Simulation summary

| Crystal | Symmetry | System | Functional | Remark | Result | lab value |
|---|---|---|---|---|---|---|
| Sn2Si3Ge5 | C2 | - | GGA-PBEsol | - | formation energy from the elements 0.0 eV/atom | - |
| GaAl2As3 | P3m1 | (11-20) surface, 4.0 Å film | GGA-PBEsol | - | surface formation energy 0.6 J m⁻² | - |
| PbSnSe2Te | R3m | neutral tellurium vacancy (V(Te)), 35 atoms per supercell | r²SCAN | - | DOS near E_F (about ±0.4 eV) 0.465 states/eV per atom | - |
| HgZn7Se4S4 | Pm | - | SevenNet-l3i5 (machine-learned potential) | - | Hill-averaged shear modulus G_H 22.32 GPa; Young's modulus E in the Hill approximation 59.59 GPa; frequency of the highest optical mode at Γ in the computed cell 296.9 cm⁻¹; E_mix (ref. HgZn7S8 and HgZn7Se8, both Pm) 3.904 meV per atom | - |
| Cd3HgZnTe5 | Cm | antimony substitutional on cadmium (Sb(Cd)) (site 3 of 3), 1 out of 9 | r2SCAN+D3(BJ)-ATM | - | calculated largest gap near E_F 0.939 eV; calculated energy separation between the highest filled and lowest empty states 0.000 eV | - |
| tetragonal germanium dioxide | - | neutral fluorine interstitial defect (F(i)), 24 atoms per supercell | r²SCAN | - | net spin magnetization integrated over the cell 1 μB; maximum site-projected spin moment 0.624 μB | - |
| chalcopyrite magnesium silicon nitride | - | - | PBE+D3(BJ) | - | calculated largest gap near E_F 3.511 eV; calculated energy separation between the highest filled and lowest empty states 3.511 eV | MgSiN2 (Pna21): band gap = 5.6 eV (X-ray emission and absorption) |
| ordered CdSe0.5Te0.5 | P3m1 | (11-20) slab, 13.3 Å thick film | GGA-PBEsol | - | E_vac − E_VBM 5.4 eV | - |
| corundum-type In2O3 | R-3c | - | SevenNet-l3i5 (machine-learned potential) | - | atomic volume 13 Å3/atom | volume = 12.61 Å³/atom (diffraction) |
| IrRh2Sn | I4/mmm | (100) surface, 7.9 Å film | GGA-PBE | - | E_vac − E_F 4.7 eV | - |
| Cd4ZnTe5 | Imm2 | (100) surface, 6.9 Å film | GGA-PBE | - | electron affinity χ 3.8 eV | - |
| NbPt2Si3 | Pmc21 | hafnium substitutional on niobium (Hf(Nb)), 1 out of 4 | r²SCAN | - | substitutional energy 0.3 eV | - |
| ordered Sn0.5Si0.5O2 | Pmn21 | (100) slab, 8.9 Å thick film | HSE06@PBE | - | calculated lowest direct band-gap energy E_dir 2.234 eV | - |
| Ta2CSe | Imm2 | (010) surface, 6.4 Å film | LDA | - | E_vac − E_F 5.0 eV | - |
| ScAlN2 | P4/mmm | - | LDA | doubtful: it includes the strain energy of another functional's geometry | formation energy from the elements -2.0 eV/atom | - |
| Zr2GeSiS2 | P-4m2 | neutral interstitial germanium (Ge(i)), 24 atoms per supercell, pure elements as reference | PET-OMat-S (machine-learned potential) | - | defect formation energy 5.9 eV | - |
| ordered Hf0.2Zr0.8 | P-6m2 | yttrium substitutional on hafnium (Y(Hf)), 25% Y doping | r²SCAN | - | DOS near E_F (about ±0.4 eV) 0.973 states/eV per atom | - |
| wurtzite indium phosphide | - | (10-10) slab, 14.2 Å thick film | RPBE+D3 | doubtful: it includes the strain energy of another functional's geometry | surface formation energy 0.7 J m⁻² | InP (F-43m): surface energy = 0.86 J/m² (single crystal, (110) face, indentation bend fracture) |
| ordered Sn0.1875Si0.3125Ge0.5 | Pmm2 | antimony substitutional on silicon (Sb(Si)) (site 3 of 4), 1 out of 10 | LDA | doubtful: it includes the strain energy of another functional's geometry | substitutional energy 0.6 eV | - |
| CrTaO4 | I41md | (110) surface, 9.3 Å film | r²SCAN | - | maximum site-projected spin moment 2.374 μB | - |
| HfSe2 | P-3m1 | neutral Hf vacancy, under -1.5% of biaxial strain in the (0001) plane, 27-atom cell, Hf-rich | PBE+D3(BJ) | - | defect formation energy 6.7 eV | - |
| GaAl2N3 | Cm | titanium substitutional on gallium (Ti(Ga)) (site 2 of 2), 1 out of 6 | GGA-PBE | - | substitutional energy -0.4 eV | - |
| Ce2O3 | - | (0001) film, about 12 Å thick | r²SCAN | - | calculated E_gap 0.0 eV | - |
| thallium(I) oxide (Tl2O) | R-3m | - | r2SCAN+rVV10 | doubtful | hole effective mass m_h* harmonically averaged over directions 0.263 m_0 | - |